First-principles data

1. tetragonal scheelite BiVO4 in I41/a: N12 average high-frequency dielectric constant 6.893, orientationally averaged refractive index in the long-wavelength limit 2.626, Δn (ne − no) -0.224 [lab value: BiVO4 (phase not stated): refractive index 2.45 (at 670 nm, mean index)]
2. MgO6S2Zn7 in P3m1, #156: r2SCAN meta-GGA average high-frequency dielectric constant 4.455, orientationally averaged refractive index in the long-wavelength limit 2.111
3. Au2AsPS8 in C2: r2SCAN+D3(BJ) (remark: doubtful) average high-frequency dielectric constant 8.125, orientationally averaged refractive index in the long-wavelength limit 2.850
4. AlInP2 in R3m, #160: r2SCAN+D4 average high-frequency dielectric constant 8.306, orientationally averaged refractive index in the long-wavelength limit 2.882 [lab value: AlInP2 (alloy, F-43m): refractive index 2.9251 (film, at 1735.21 nm, spectroscopic ellipsometry at 1.735 µm)]
5. AlCl6In2Li in Fm-3m, #225: DFT (PBEsol) average high-frequency dielectric constant 4.426, orientationally averaged refractive index in the long-wavelength limit 2.104, Δn (ne − no) 0.000, lowest zone-centre optic mode frequency (negative when imaginary) -28.35 cm-1
6. Ca4N6SbTa in C2, #5: DFT (PBEsol) (remark: doubtful) average high-frequency dielectric constant 6.249, orientationally averaged refractive index in the long-wavelength limit 2.500
7. Ca6HfS3Se5 in Fmm2, #42: DFT (PBEsol) average high-frequency dielectric constant 5.732, orientationally averaged refractive index in the long-wavelength limit 2.394
8. La2LuAlO6 in P21/c, on the lattice of La2LuScO6: r2SCAN+D3(BJ)-ATM average high-frequency dielectric constant 4.336, orientationally averaged refractive index in the long-wavelength limit 2.082
9. BeHgMg2S2Te4Zn2 in P1, #1: r2SCAN meta-GGA average high-frequency dielectric constant 6.794, orientationally averaged refractive index in the long-wavelength limit 2.607
10. cotunnite-type ZrO2 in Pnma: DFT (PBEsol) average high-frequency dielectric constant 6.279, orientationally averaged refractive index in the long-wavelength limit 2.506 [lab value: ZrO2 (phase not stated): electronic permittivity 4.8 (refractive index squared), refractive index 2.19 (average index)]
11. Ag2AlBSe3Te in P1, #1: r2SCAN meta-GGA average high-frequency dielectric constant 7.540, orientationally averaged refractive index in the long-wavelength limit 2.746
12. SrAs2O6 in P-31m: r2SCAN meta-GGA average high-frequency dielectric constant 3.265, orientationally averaged refractive index in the long-wavelength limit 1.807, Δn (ne − no) -0.155
13. CaNbO6Sb in Cm, #8: DFT (PBEsol) average high-frequency dielectric constant 4.111, orientationally averaged refractive index in the long-wavelength limit 2.027
14. zinc aluminum selenide in P-42m, #111, [110] axis strained uniaxially by +0.75%: EV93 average high-frequency dielectric constant 5.738, orientationally averaged refractive index in the long-wavelength limit 2.395
15. Rb2SeCl4I2 in I4/mmm: r2SCAN meta-GGA average high-frequency dielectric constant 4.222, orientationally averaged refractive index in the long-wavelength limit 2.055
16. Swarts reagent in Cmcm, #63: DFT (PBEsol) average high-frequency dielectric constant 3.442, orientationally averaged refractive index in the long-wavelength limit 1.855 [lab value: SbF3 (Ama2): refractive index 1.62 (at 589 nm, middle principal value)]